Simulation summary

RhGe2 (space group #64) by DFT (r2SCAN) -> computed band gap 0.00 eV
Al7CrO12 (space group #148) by DFT (r2SCAN) -> computed band gap 3.81 eV
NaSr6O6(O2) (space group #8) by DFT (r2SCAN) -> computed band gap 0.46 eV
Ba10V6O25 (space group P-6) by hybrid DFT (HSE06) -> computed band gap 3.62 eV
Ag3TaS4 (space group #215) by DD-r²SCANH with spin-orbit coupling -> computed band gap 3.46 eV
Mg7Hg8TcSe8S8 (space group #160) by DFT (r2SCAN) -> computed band gap 0.55 eV
CrNb10VAsTe15 (space group #6) by DFT (r2SCAN) -> computed band gap 0.00 eV
SrBi12Sc10HfO36 (space group #1) by r²SCANh -> computed band gap 3.47 eV
Bi2Si4O11 (space group P1) by hybrid DFT (HSE06) -> computed band gap 5.89 eV
CsTeO2F (space group #8) by hybrid DFT (HSE06) -> computed band gap 3.25 eV
LaNiSi2 (space group #63) by DFT (r2SCAN) -> computed band gap 0.00 eV
Ba2ZnHfSnO3 (space group #129) by DFT (r2SCAN) -> computed band gap 0.00 eV
CuBeAlSiPN5 (space group #20) by DD-r²SCANH with spin-orbit coupling -> computed band gap 3.67 eV
CuV2O5 (space group #62) by DFT (r2SCAN) -> computed band gap 0.75 eV
MgO2 (space group #205) by r²SCAN+rVV10 -> computed band gap 4.68 eV [experimental value: MgO2 (Pa-3): optical gap 4.41 eV (nanostructure, UV-Vis absorption)]
InGeSe (space group #166) by hybrid DFT (HSE06) -> computed band gap 0.75 eV
InGaSbAs (space group #156) by hybrid DFT (HSE06) -> computed band gap 0.45 eV
Ba3HfO5 (space group #130) by hybrid DFT (HSE06) -> computed band gap 4.13 eV
Ba7SnV16O40(SeO3)8 (space group #6) by hybrid DFT (HSE06) -> computed band gap 2.26 eV
HgIn4As4Se (space group #160) by hybrid DFT (HSE06) -> computed band gap 0.30 eV
LaMnTi2O6 (space group #31) by DFT (r2SCAN) -> computed band gap 0.00 eV
Ba2OTe (space group #129) by hybrid DFT (HSE06) -> computed band gap 2.61 eV [experimental value: optical gap 3.0 eV (approximate value)]
CdAs2O6 (space group #162) by G0W0 with spin-orbit coupling -> computed band gap 4.86 eV
CsKSn2O3 (space group R-3m) by hybrid DFT (HSE06) -> computed band gap 1.49 eV